Relaxed structures from a DFT study of Mn on B's site in BN (F-43m)

They can include metastable forms and reference structures, such as a clean host or a free molecule. Learned potentials proposed many of the starting structures, and made any amorphous part.

A periodic cell (B63MnN64, charge -1, net moment 5 μB), relaxed in HSE06:
128
Lattice="-7.2194 0 7.2194 0 7.2194 7.2194 -7.2194 7.2194 0" pbc="T T T"
Mn -7.219 7.219 0.002
N -2.706 2.706 2.705
N -4.513 4.512 2.705
N -6.32 6.319 2.711
N -8.118 8.118 2.711
B -3.61 3.609 3.61
B -5.417 5.417 3.609
B -7.219 7.219 3.609
B -9.021 9.021 3.609
N -4.513 2.706 4.511
N -6.317 4.512 4.512
N -2.707 4.512 4.511
N -8.123 6.316 4.514
N -4.513 6.316 4.512
N -9.926 8.122 4.512
N -6.316 8.122 4.513
N -8.122 9.925 4.512
B -5.417 3.608 5.418
B -7.22 5.413 5.415
B -3.609 5.417 5.418
B -9.025 7.219 5.415
B -5.414 7.219 5.415
B -10.83 9.021 5.418
B -7.219 9.024 5.415
B -9.021 10.829 5.418
N -6.319 2.711 6.319
N -8.123 4.514 6.315
N -4.513 4.513 6.315
N -9.924 6.316 6.315
N -6.317 6.317 6.317
N -2.712 6.319 6.319
N -11.727 8.119 6.319
N -8.121 8.121 6.316
N -4.514 8.122 6.315
N -9.926 9.925 6.315
N -6.316 9.924 6.315
N -8.119 11.726 6.319
B -7.219 3.607 7.22
B -9.025 5.413 7.22
B -5.414 5.413 7.221
B -10.831 7.219 7.22
B -7.219 7.219 7.22
B -3.608 7.218 7.22
B -9.025 9.025 7.221
B -5.414 9.024 7.22
B -10.829 10.828 7.226
B -7.22 10.83 7.22
B -12.607 9.05 7.252
B -9.051 12.606 7.252
N -8.118 2.711 8.117
N -9.926 4.512 8.121
N -6.316 4.514 8.122
N -11.727 6.32 8.118
N -8.121 6.317 8.12
N -4.514 6.315 8.122
N -9.924 8.122 8.122
N -6.317 8.121 8.12
N -2.712 8.118 8.118
N -8.123 9.924 8.122
N -4.513 9.925 8.121
N -11.703 9.954 8.123
N -9.955 11.702 8.123
N -6.32 11.726 8.117
N -13.374 8.284 8.283
N -8.284 13.373 8.283
B -9.021 3.608 9.022
B -10.83 5.417 9.022
B -7.219 5.413 9.026
B -9.025 7.219 9.026
B -5.414 7.218 9.026
B -10.823 9.029 9.03
B -7.22 9.024 9.026
B -3.608 9.021 9.022
B -12.629 10.835 9.031
B -9.029 10.822 9.031
B -5.417 10.829 9.022
B -10.835 12.628 9.031
B -12.608 7.251 9.051
B -14.406 9.05 9.051
B -7.252 12.607 9.051
B -9.05 14.406 9.051
N -8.122 4.512 9.925
N -9.926 6.316 9.925
N -6.316 6.315 9.923
N -8.123 8.122 9.923
N -4.513 8.122 9.925
N -9.927 9.926 9.927
N -6.316 9.925 9.925
N -11.731 11.73 9.927
N -11.703 8.123 9.954
N -13.535 9.955 9.954
N -8.123 11.702 9.954
N -9.955 13.534 9.954
B -9.021 5.417 10.831
B -10.829 7.225 10.83
B -7.219 7.219 10.832
B -12.629 9.029 10.836
B -9.029 9.029 10.824
B -5.417 9.021 10.83
B -14.432 10.828 10.83
B -10.829 10.829 10.83
B -7.226 10.829 10.83
B -12.629 12.628 10.824
B -9.029 12.628 10.836
B -10.829 14.432 10.83
N -8.119 6.319 11.725
N -9.954 8.123 11.702
N -6.319 8.118 11.725
N -11.731 9.927 11.73
N -8.123 9.954 11.703
N -13.535 11.703 11.703
N -9.927 11.73 11.73
N -11.703 13.534 11.703
B -9.05 7.251 12.608
B -10.835 9.029 12.63
B -7.252 9.05 12.609
B -12.629 10.822 12.63
B -9.029 10.834 12.63
B -14.406 12.607 12.609
B -10.823 12.628 12.63
B -12.608 14.406 12.608
N -8.283 8.283 13.373
N -13.375 13.374 13.373
N -9.955 9.954 13.534
N -11.703 11.703 13.534
B -9.049 9.049 14.406
B -10.829 10.828 14.432
B -12.608 12.608 14.407

A periodic cell (B63MnN64, charge -2, net moment 4 μB), relaxed in HSE06:
128
Lattice="-7.2194 0 7.2194 0 7.2194 7.2194 -7.2194 7.2194 0" pbc="T T T"
N -2.706 2.706 2.707
N -4.513 4.513 2.707
N -6.32 6.319 2.717
N -8.119 8.118 2.717
B -3.61 3.609 3.613
B -5.421 5.42 3.61
B -7.219 7.218 3.606
B -9.017 9.017 3.61
N -4.513 2.706 4.515
N -6.318 4.513 4.513
N -2.707 4.512 4.515
N -8.123 6.315 4.514
N -4.514 6.317 4.513
N -9.925 8.121 4.513
N -6.316 8.122 4.514
N -8.121 9.924 4.513
B -5.42 3.608 5.424
B -7.221 5.412 5.415
B -3.608 5.42 5.424
B -9.026 7.217 5.415
B -5.413 7.22 5.415
B -10.83 9.018 5.424
B -7.217 9.025 5.414
B -9.018 10.83 5.424
N -6.321 2.716 6.321
N -8.123 4.514 6.316
N -4.513 4.513 6.317
N -9.923 6.314 6.316
N -6.318 6.317 6.318
N -2.717 6.32 6.321
N -11.722 8.118 6.321
N -8.121 8.121 6.318
N -4.515 8.123 6.317
N -9.925 9.925 6.317
N -6.315 9.923 6.316
N -8.118 11.721 6.321
B -7.219 3.603 7.223
B -9.026 5.412 7.221
B -5.412 5.412 7.223
B -10.835 7.219 7.223
B -7.219 7.219 7.221
B -3.604 7.219 7.223
B -9.027 9.026 7.223
B -5.413 9.026 7.221
B -10.829 10.828 7.232
B -7.219 10.834 7.223
B -12.636 9.022 7.257
B -9.022 12.635 7.257
N -8.121 2.712 8.118
N -9.926 4.512 8.123
N -6.316 4.514 8.123
N -11.726 6.317 8.119
N -8.121 6.317 8.122
N -4.515 6.316 8.123
N -9.924 8.122 8.123
N -6.318 8.121 8.122
N -2.713 8.12 8.119
N -8.122 9.923 8.123
N -4.513 9.925 8.123
N -11.706 9.952 8.123
N -9.952 11.705 8.123
N -6.318 11.726 8.118
N -13.394 8.264 8.286
N -8.264 13.393 8.286
B -9.018 3.606 9.021
B -10.832 5.42 9.021
B -7.218 5.411 9.028
B -9.027 7.22 9.029
B -5.412 7.217 9.028
B -12.634 7.252 9.039
B -14.406 9.023 9.039
B -10.829 9.029 9.03
B -7.221 9.026 9.029
B -3.606 9.018 9.021
B -12.629 10.828 9.03
B -9.029 10.829 9.03
B -5.42 10.832 9.021
B -10.829 12.628 9.03
B -7.252 12.634 9.039
B -9.024 14.405 9.039
N -8.122 4.512 9.926
N -9.926 6.316 9.926
N -6.316 6.315 9.925
N -8.123 8.122 9.925
N -4.513 8.122 9.926
N -9.927 9.927 9.926
N -6.316 9.925 9.926
N -11.731 11.73 9.926
N -11.704 8.122 9.951
N -13.535 9.952 9.951
N -8.123 11.704 9.951
N -9.953 13.535 9.951
B -9.019 5.419 10.835
B -10.832 7.229 10.828
B -7.219 7.219 10.838
B -12.629 9.028 10.829
B -9.031 9.031 10.827
B -5.42 9.018 10.835
B -14.428 10.825 10.828
B -10.829 10.829 10.829
B -7.23 10.831 10.828
B -12.627 12.626 10.827
B -9.028 12.629 10.829
B -10.826 14.428 10.828
N -8.119 6.319 11.726
N -9.959 8.123 11.7
N -6.319 8.119 11.726
N -11.731 9.926 11.729
N -8.123 9.959 11.7
N -13.535 11.698 11.7
N -9.927 11.731 11.729
N -11.699 13.534 11.7
B -9.045 7.251 12.625
B -10.834 9.03 12.629
B -7.251 9.044 12.626
B -12.628 10.824 12.629
B -9.03 10.833 12.629
B -14.407 12.613 12.625
B -10.824 12.627 12.629
B -12.613 14.406 12.624
N -8.309 8.309 13.362
N -13.349 13.348 13.362
N -9.96 9.96 13.534
N -11.698 11.697 13.534
Mn -7.219 7.219 14.331
B -9.048 9.047 14.407
B -10.829 10.828 14.43
B -12.61 12.61 14.407

A periodic cell (B63MnN64, charge -4, net moment 2 μB), relaxed in HSE06 with forces of up to 0.11 eV/Å left:
128
Lattice="-7.2194 0 7.2194 0 7.2194 7.2194 -7.2194 7.2194 0" pbc="T T T"
N -2.705 2.705 2.705
N -4.514 4.513 2.705
N -6.32 6.32 2.719
N -8.118 8.118 2.719
B -3.61 3.609 3.609
B -5.424 5.423 3.61
B -7.219 7.219 3.61
B -9.015 9.015 3.61
N -4.513 2.706 4.513
N -6.319 4.512 4.512
N -2.707 4.512 4.513
N -8.124 6.314 4.514
N -4.513 6.318 4.512
N -9.926 8.12 4.512
N -6.315 8.124 4.514
N -8.12 9.925 4.512
B -5.421 3.609 5.427
B -7.221 5.411 5.413
B -3.609 5.42 5.426
B -9.027 7.217 5.413
B -5.412 7.221 5.413
B -10.829 9.018 5.427
B -7.218 9.026 5.413
B -9.017 10.829 5.426
N -6.319 2.719 6.319
N -8.123 4.515 6.315
N -4.512 4.512 6.317
N -9.923 6.315 6.315
N -6.317 6.317 6.317
N -2.719 6.318 6.319
N -11.719 8.119 6.319
N -8.122 8.12 6.318
N -4.515 8.123 6.315
N -9.926 9.926 6.317
N -6.316 9.922 6.314
N -8.119 11.718 6.319
B -7.219 3.608 7.221
B -9.027 5.412 7.218
B -5.41 5.409 7.222
B -10.831 7.219 7.221
B -7.219 7.219 7.219
B -3.608 7.219 7.221
B -12.632 9.025 7.248
B -9.029 9.028 7.222
B -5.412 9.026 7.218
B -10.829 10.829 7.232
B -7.219 10.83 7.221
B -9.026 12.632 7.248
N -8.118 2.718 8.117
N -9.925 4.513 8.119
N -6.316 4.515 8.123
N -11.72 6.319 8.118
N -8.121 6.317 8.12
N -4.515 6.315 8.123
N -9.923 8.123 8.123
N -6.318 8.12 8.12
N -2.718 8.118 8.118
N -8.123 9.922 8.123
N -4.513 9.925 8.12
N -11.704 9.954 8.125
N -9.954 11.703 8.125
N -6.32 11.72 8.117
N -13.377 8.281 8.29
N -8.281 13.376 8.29
B -9.016 3.608 9.021
B -10.83 5.422 9.02
B -7.218 5.41 9.031
B -12.639 7.243 9.028
B -9.028 7.22 9.031
B -5.411 7.217 9.03
B -14.414 9.018 9.028
B -10.829 9.031 9.032
B -7.221 9.028 9.031
B -3.609 9.015 9.02
B -12.627 10.829 9.033
B -9.031 10.828 9.033
B -5.423 10.829 9.02
B -10.829 12.626 9.033
B -7.244 12.639 9.028
B -9.019 14.414 9.028
N -8.121 4.512 9.925
N -9.927 6.318 9.925
N -6.315 6.315 9.924
N -8.123 8.123 9.924
N -4.512 8.119 9.925
N -9.927 9.927 9.926
N -6.318 9.926 9.925
N -11.731 11.73 9.926
N -11.702 8.124 9.953
N -13.533 9.955 9.953
N -8.125 11.702 9.953
N -9.955 13.532 9.953
B -9.018 5.42 10.83
B -10.83 7.233 10.83
B -7.219 7.219 10.834
B -12.628 9.029 10.828
B -9.031 9.031 10.829
B -5.421 9.017 10.83
B -14.425 10.827 10.829
B -10.829 10.828 10.829
B -7.234 10.83 10.829
B -12.627 12.626 10.829
B -9.03 12.627 10.828
B -10.828 14.424 10.829
N -8.121 6.317 11.721
N -9.957 8.125 11.701
N -6.318 8.12 11.72
N -11.73 9.927 11.729
N -8.125 9.957 11.701
N -13.532 11.7 11.701
N -9.927 11.73 11.729
N -11.701 13.532 11.701
B -9.034 7.244 12.63
B -10.831 9.03 12.63
B -7.244 9.032 12.632
B -12.627 10.826 12.631
B -9.031 10.83 12.63
B -14.414 12.625 12.631
B -10.827 12.627 12.63
B -12.624 14.413 12.63
N -8.296 8.295 13.362
N -13.362 13.362 13.362
N -9.957 9.957 13.533
N -11.701 11.7 13.533
Mn -7.219 7.219 14.396
B -9.025 9.023 14.417
B -10.829 10.829 14.423
B -12.633 12.633 14.417

A periodic cell (B63MnN64, charge -3, net moment 3 μB), relaxed in HSE06 with forces of up to 0.14 eV/Å left:
128
Lattice="-7.2194 0 7.2194 0 7.2194 7.2194 -7.2194 7.2194 0" pbc="T T T"
N -2.706 2.705 2.707
N -4.514 4.513 2.707
N -6.32 6.32 2.718
N -8.118 8.117 2.718
B -3.61 3.609 3.615
B -5.423 5.422 3.614
B -1.8 5.419 3.618
B -7.219 7.219 3.611
B -9.016 9.016 3.614
N -4.513 2.706 4.514
N -6.318 4.513 4.513
N -2.707 4.512 4.514
N -8.123 6.315 4.515
N -4.513 6.318 4.512
N -9.926 8.12 4.512
N -6.315 8.123 4.515
N -8.12 9.925 4.513
B -5.42 3.609 5.421
B -7.222 5.412 5.411
B -3.608 5.42 5.421
B -9.026 7.217 5.411
B -5.412 7.221 5.411
B -10.83 9.018 5.421
B -7.217 9.025 5.411
B -9.018 10.829 5.421
N -6.32 2.719 6.321
N -8.123 4.514 6.317
N -4.513 4.513 6.317
N -9.923 6.315 6.317
N -6.318 6.317 6.318
N -2.716 6.319 6.321
N -11.722 8.118 6.321
N -8.121 8.12 6.318
N -4.515 8.123 6.317
N -9.926 9.925 6.318
N -6.315 9.923 6.316
N -8.119 11.719 6.321
B -7.22 3.606 7.226
B -9.026 5.412 7.223
B -5.411 5.411 7.227
B -10.833 7.218 7.226
B -7.219 7.219 7.224
B -3.606 7.219 7.226
B -9.028 9.027 7.226
B -5.412 9.026 7.224
B -10.829 10.829 7.236
B -7.218 10.832 7.227
B -12.634 9.027 7.262
B -9.025 12.629 7.262
N -8.119 2.713 8.117
N -9.926 4.512 8.121
N -6.316 4.515 8.123
N -11.727 6.319 8.118
N -8.121 6.317 8.121
N -4.515 6.316 8.123
N -9.923 8.121 8.123
N -6.318 8.121 8.121
N -2.712 8.119 8.118
N -8.122 9.922 8.123
N -4.512 9.925 8.121
N -11.704 9.951 8.123
N -9.953 11.706 8.123
N -6.319 11.725 8.118
N -13.39 8.271 8.287
N -8.268 13.386 8.287
B -9.017 3.607 9.017
B -10.831 5.42 9.017
B -7.219 5.411 9.025
B -12.639 7.249 9.032
B -9.027 7.219 9.025
B -5.412 7.218 9.026
B -14.41 9.02 9.031
B -10.828 9.029 9.028
B -7.22 9.027 9.026
B -3.607 9.018 9.017
B -12.629 10.829 9.028
B -9.029 10.828 9.028
B -5.421 10.831 9.017
B -10.83 12.628 9.028
B -7.248 12.637 9.031
B -9.018 14.408 9.031
N -8.122 4.512 9.926
N -9.926 6.317 9.926
N -6.316 6.315 9.925
N -8.122 8.122 9.925
N -4.512 8.121 9.925
N -9.928 9.927 9.926
N -6.317 9.925 9.926
N -11.73 11.73 9.926
N -11.702 8.124 9.953
N -13.533 9.955 9.954
N -8.125 11.702 9.954
N -9.956 13.533 9.953
B -10.832 7.232 10.831
B -7.219 7.219 10.84
B -12.629 9.029 10.832
B -9.03 9.032 10.831
B -5.419 9.018 10.837
B -14.426 10.825 10.831
B -10.829 10.829 10.834
B -7.232 10.831 10.831
B -12.627 12.626 10.831
B -9.029 12.628 10.833
B -10.826 14.425 10.831
N -8.12 6.319 11.725
N -9.957 8.124 11.702
N -6.318 8.119 11.725
N -11.731 9.926 11.728
N -8.124 9.957 11.7
N -13.534 11.7 11.7
N -9.927 11.731 11.729
N -11.701 13.532 11.702
B -9.044 7.251 12.62
B -10.834 9.031 12.627
B -7.249 9.044 12.623
B -12.627 10.824 12.626
B -9.031 10.833 12.626
B -14.409 12.612 12.622
B -10.824 12.626 12.627
B -12.615 14.407 12.621
N -8.303 8.306 13.359
N -13.356 13.351 13.36
N -9.96 9.958 13.532
N -11.698 11.698 13.532
Mn -7.22 7.219 14.343
B -9.036 9.038 14.416
B -10.829 10.829 14.429
B -12.621 12.619 14.416

A periodic cell (B63MnN64, net moment 2 μB), relaxed in HSE06:
128
Lattice="-7.2194 0 7.2194 0 7.2194 7.2194 -7.2194 7.2194 0" pbc="T T T"
B -3.61 3.609 0.001
B -3.615 1.805 1.812
B -5.413 3.602 1.812
B -1.806 3.616 1.812
B -3.604 5.414 1.812
N -2.708 2.708 2.71
N -4.511 4.51 2.71
N -6.318 6.317 2.705
N -8.12 8.12 2.705
B -5.416 1.802 3.62
B -7.222 3.614 3.607
B -3.61 3.609 3.615
B -9.024 5.413 3.612
B -5.415 5.415 3.611
B -1.803 5.416 3.62
B -10.823 7.215 3.607
B -7.219 7.219 3.608
B -3.615 7.222 3.607
B -9.023 9.023 3.611
B -5.414 9.025 3.612
B -7.217 10.824 3.608
N -4.513 2.706 4.517
N -6.318 4.514 4.511
N -2.706 4.512 4.517
N -8.122 6.316 4.51
N -4.514 6.317 4.511
N -9.924 8.121 4.511
N -6.317 8.121 4.51
N -8.121 9.924 4.511
B -9.033 3.621 5.413
B -5.416 3.613 5.416
B -10.816 5.404 5.413
B -7.22 5.416 5.415
B -3.613 5.416 5.416
B -9.022 7.218 5.415
B -5.416 7.219 5.415
B -10.825 9.022 5.416
B -7.219 9.022 5.415
B -3.623 9.033 5.413
B -9.023 10.824 5.416
B -5.406 10.817 5.413
N -6.322 2.714 6.319
N -8.124 4.515 6.316
N -4.513 4.513 6.316
N -9.923 6.314 6.316
N -6.318 6.317 6.317
N -2.713 6.321 6.319
N -11.725 8.116 6.319
N -8.12 8.12 6.317
N -4.516 8.123 6.316
N -9.925 9.924 6.316
N -6.315 9.922 6.316
N -8.116 11.724 6.319
B -7.224 3.615 7.225
B -9.024 5.414 7.225
B -5.416 5.416 7.221
B -10.823 7.214 7.225
B -7.219 7.219 7.222
B -3.615 7.223 7.225
B -9.022 9.022 7.221
B -5.415 9.023 7.225
B -12.608 9.052 7.234
B -10.829 10.828 7.22
B -7.215 10.823 7.224
B -9.049 12.605 7.234
N -8.128 2.719 8.123
N -9.925 4.513 8.127
N -6.318 4.515 8.123
N -11.721 6.311 8.123
N -8.121 6.317 8.124
N -4.515 6.317 8.124
N -9.923 8.12 8.123
N -6.318 8.12 8.124
N -2.718 8.127 8.123
N -11.714 9.943 8.122
N -8.121 9.923 8.123
N -4.513 9.924 8.127
N -9.944 11.714 8.122
N -6.311 11.719 8.123
N -13.439 8.22 8.215
N -8.219 13.437 8.215
B -5.413 3.614 9.027
B -7.22 5.416 9.03
B -3.615 5.412 9.027
B -12.613 7.229 9.043
B -9.023 7.218 9.03
B -5.416 7.22 9.03
B -14.431 9.046 9.042
B -10.823 9.025 9.027
B -7.218 9.022 9.03
B -9.025 10.823 9.027
B -7.227 12.61 9.042
B -9.045 14.428 9.043
N -8.122 4.516 9.933
N -9.923 6.317 9.933
N -6.317 6.316 9.931
N -11.718 8.122 9.937
N -8.122 8.121 9.931
N -4.516 8.121 9.933
N -13.537 9.939 9.936
N -9.927 9.927 9.923
N -6.317 9.922 9.933
N -11.731 11.73 9.923
N -8.121 11.718 9.936
N -9.94 13.535 9.937
B -7.219 7.219 10.838
B -9.03 9.03 10.822
B -10.829 10.828 10.827
B -12.628 12.627 10.822
N -8.115 6.325 11.748
N -9.955 8.129 11.707
N -6.324 8.113 11.748
N -11.734 9.925 11.725
N -8.128 9.953 11.708
N -13.53 11.704 11.708
N -9.924 11.732 11.725
N -11.703 13.528 11.707
B -9.073 7.251 12.61
B -7.249 9.071 12.612
B -14.409 12.586 12.612
B -12.585 14.405 12.61
N -8.299 8.299 13.426
N -13.359 13.358 13.426
N -9.962 9.961 13.536
N -11.696 11.696 13.536
Mn -7.219 7.219 14.324
B -9.077 9.079 14.43
B -12.58 12.578 14.43

A periodic cell (B63MnN64, net moment 4 μB), relaxed in HSE06 with forces of up to 0.32 eV/Å left:
128
Lattice="-7.2194 0 7.2194 0 7.2194 7.2194 -7.2194 7.2194 0" pbc="T T T"
B -3.61 3.609 0.001
N -2.707 2.707 2.705
N -4.512 4.512 2.705
N -6.324 6.323 2.689
N -8.114 8.114 2.689
B -5.415 1.803 3.619
B -1.801 1.801 3.6
B -7.221 3.608 3.611
B -3.61 3.609 3.609
B -5.418 5.418 3.6
B -1.804 5.415 3.619
B -10.83 7.218 3.611
B -7.219 7.219 3.602
B -3.609 7.22 3.611
B -7.218 10.829 3.611
N -4.511 2.708 4.513
N -6.318 4.518 4.505
N -2.708 4.51 4.512
N -8.122 6.316 4.506
N -4.519 6.317 4.505
N -9.919 8.121 4.505
N -6.317 8.121 4.506
N -8.121 9.919 4.505
B -7.242 1.846 5.399
B -9.03 3.62 5.414
B -5.416 3.617 5.41
B -10.818 5.408 5.415
B -7.22 5.417 5.412
B -3.617 5.416 5.41
B -12.592 7.198 5.399
B -9.021 7.218 5.412
B -5.418 7.219 5.412
B -1.846 7.24 5.4
B -10.821 9.022 5.41
B -7.219 9.021 5.412
B -3.621 9.03 5.415
B -9.022 10.821 5.41
B -5.408 10.817 5.415
B -7.197 12.591 5.399
N -6.315 2.721 6.316
N -8.122 4.516 6.315
N -4.515 4.514 6.31
N -9.921 6.316 6.315
N -6.318 6.318 6.314
N -2.721 6.314 6.316
N -11.717 8.123 6.316
N -8.12 8.12 6.314
N -4.517 8.122 6.315
N -9.924 9.923 6.31
N -6.316 9.921 6.315
N -8.123 11.717 6.316
B -7.219 3.618 7.221
B -3.61 3.609 7.216
B -9.022 5.416 7.222
B -5.416 5.415 7.218
B -10.82 7.219 7.22
B -7.219 7.219 7.22
B -3.619 7.218 7.22
B -9.023 9.022 7.218
B -5.417 9.022 7.222
B -12.586 9.071 7.232
B -7.22 10.82 7.221
B -9.072 12.586 7.232
N -8.124 2.72 8.12
N -9.924 4.514 8.124
N -6.315 4.516 8.123
N -11.717 6.314 8.12
N -8.12 6.318 8.123
N -4.517 6.315 8.123
N -9.922 8.123 8.123
N -6.318 8.12 8.123
N -2.721 8.124 8.12
N -8.123 9.921 8.123
N -4.515 9.923 8.124
N -11.7 9.957 8.119
N -9.958 11.7 8.119
N -6.314 11.717 8.12
N -13.375 8.282 8.229
N -8.283 13.375 8.229
B -7.197 1.844 9.042
B -9.023 3.616 9.029
B -5.408 3.618 9.027
B -10.822 5.414 9.029
B -7.219 5.416 9.028
B -3.619 5.408 9.027
B -12.593 7.24 9.042
B -9.021 7.219 9.028
B -5.417 7.218 9.028
B -1.845 7.197 9.042
B -10.82 9.03 9.027
B -7.22 9.021 9.028
B -3.616 9.023 9.029
B -9.03 10.819 9.027
B -5.415 10.822 9.029
B -7.242 12.593 9.042
N -8.122 4.517 9.93
N -9.921 6.316 9.93
N -6.318 6.317 9.931
N -11.707 8.124 9.945
N -8.121 8.121 9.931
N -4.518 8.121 9.93
N -13.533 9.95 9.945
N -9.925 9.925 9.928
N -6.317 9.92 9.93
N -11.733 11.732 9.928
N -8.125 11.707 9.945
N -9.951 13.533 9.945
B -7.219 7.219 10.84
B -12.63 9.028 10.833
B -9.027 9.027 10.826
B -10.829 10.829 10.829
B -12.631 12.63 10.826
B -9.028 12.629 10.833
N -8.116 6.322 11.746
N -9.948 8.125 11.714
N -6.322 8.116 11.746
N -11.731 9.926 11.73
N -8.125 9.948 11.714
N -13.533 11.709 11.714
N -9.927 11.731 11.73
N -11.71 13.532 11.714
N -8.282 8.281 13.431
N -13.376 13.376 13.432
N -9.957 9.957 13.537
N -11.701 11.7 13.537
Mn -7.219 7.219 14.436
B -9.073 9.072 14.428
B -12.585 12.585 14.428

A periodic cell (B63MnN64, net moment 4 μB), relaxed in HSE06 with forces of up to 0.39 eV/Å left:
128
Lattice="-7.2194 0 7.2194 0 7.2194 7.2194 -7.2194 7.2194 0" pbc="T T T"
B -3.607 1.803 1.805
B -5.411 3.604 1.806
B -3.613 5.415 1.805
B -9.046 7.206 1.845
B -5.393 7.23 1.845
B -7.214 9.065 1.85
N -2.707 2.707 2.706
N -4.511 4.511 2.708
N -6.316 6.314 2.722
N -8.124 8.123 2.721
B -7.22 3.61 3.61
B -3.609 3.609 3.612
B -9.025 5.409 3.619
B -5.409 5.412 3.619
B -7.219 7.219 3.621
B -9.03 9.026 3.619
B -5.413 9.028 3.62
B -7.218 10.827 3.61
N -4.513 2.706 4.512
N -6.313 4.512 4.514
N -2.706 4.513 4.512
N -8.123 6.315 4.516
N -4.506 6.316 4.516
N -9.931 8.122 4.516
N -6.315 8.122 4.517
N -8.126 9.926 4.515
B -3.615 1.804 5.418
B -5.413 3.611 5.417
B -7.218 5.413 5.418
B -3.604 5.415 5.419
B -9.028 7.219 5.418
B -5.411 7.218 5.418
B -7.22 9.025 5.417
B -9.027 10.826 5.417
B -5.41 10.821 5.409
N -6.321 2.713 6.317
N -8.124 4.515 6.316
N -4.509 4.513 6.318
N -9.93 6.315 6.315
N -6.316 6.318 6.317
N -2.696 6.324 6.321
N -11.742 8.114 6.321
N -8.123 8.121 6.316
N -4.508 8.122 6.315
N -9.929 9.923 6.318
N -6.314 9.923 6.316
N -8.119 11.725 6.317
B -7.221 3.616 7.221
B -9.027 5.415 7.222
B -5.413 5.416 7.22
B -10.833 7.217 7.221
B -7.22 7.219 7.221
B -3.604 7.221 7.222
Mn 0 7.219 7.218
B -9.025 9.021 7.221
B -5.41 9.022 7.221
B -12.618 9.053 7.235
B -10.829 10.828 7.222
B -7.218 10.822 7.221
B -9.04 12.604 7.236
N -8.123 2.716 8.121
N -9.931 4.513 8.121
N -6.316 4.515 8.122
N -11.739 6.319 8.117
N -8.122 6.317 8.12
N -4.51 6.316 8.121
N -9.93 8.122 8.121
N -6.316 8.12 8.12
N -2.698 8.119 8.117
N -11.718 9.942 8.124
N -8.122 9.923 8.122
N -4.508 9.924 8.121
N -9.94 11.714 8.124
N -6.316 11.721 8.121
N -13.44 8.252 8.275
N -8.217 13.406 8.274
B -9.027 3.615 9.024
B -5.414 3.618 9.031
B -7.222 5.415 9.025
B -9.027 7.217 9.024
B -5.412 7.22 9.024
B -10.825 9.025 9.03
B -7.217 9.022 9.024
B -9.024 10.82 9.031
B -10.832 12.632 9.029
B -7.225 12.592 9.069
N -8.124 4.512 9.925
N -9.931 6.316 9.924
N -6.315 6.315 9.92
N -11.716 8.122 9.945
N -8.124 8.122 9.92
N -4.509 8.121 9.924
N -9.928 9.927 9.923
N -6.314 9.925 9.924
N -11.729 11.731 9.922
N -9.943 13.535 9.946
N -13.539 9.951 9.95
N -8.118 11.706 9.951
B -9.025 5.415 10.825
B -5.411 5.408 10.82
B -10.831 7.223 10.829
B -7.22 7.218 10.821
B -9.028 9.03 10.82
B -5.414 9.023 10.826
B -10.829 10.828 10.829
B -10.828 14.435 10.829
N -8.12 6.317 11.72
N -9.948 8.123 11.705
N -6.319 8.119 11.72
N -11.731 9.925 11.729
N -8.121 9.955 11.699
N -13.537 11.702 11.7
N -9.927 11.732 11.729
N -11.71 13.533 11.705
B -9.044 7.246 12.596
B -10.832 9.029 12.63
B -7.24 9.063 12.591
B -9.028 10.837 12.628
B -14.418 12.594 12.591
B -10.825 12.627 12.63
B -12.613 14.412 12.596
N -8.245 8.278 13.383
N -13.412 13.379 13.382
N -9.948 9.951 13.534
N -11.71 11.707 13.534
B -9.046 9.06 14.411
B -10.83 10.829 14.433
B -12.612 12.597 14.412
